Computed values

DFT-r2SCAN run on B2 NiAl (Pm-3m) finished: elastic constant C44 = 135.8 GPa, Poisson's ratio (Hill average) = 0.295, longitudinal speed of sound in a polycrystal = 6.894 km/s, transverse speed of sound in a polycrystal = 3.720 km/s, elastic Debye temperature = 544.4 K [expt.: C44 = 116 GPa, Poisson's ratio = 0.313 (298 K)]